DFT results

Crystal, Space group, System, Functional, Calculated Eg [eV], expt.
Hf3Sn3N8, R-3m, -1% biaxial strain in the (11-20) plane, HSE06@PBE, 1.38, -
wurtzite gallium phosphide, -, under biaxial strain of +1.5% in the (0001) plane, HSE06@PBE, 1.75, "GaP (wurtzite, P63mc): band gap 2.13 eV (nanostructure, 4 K)"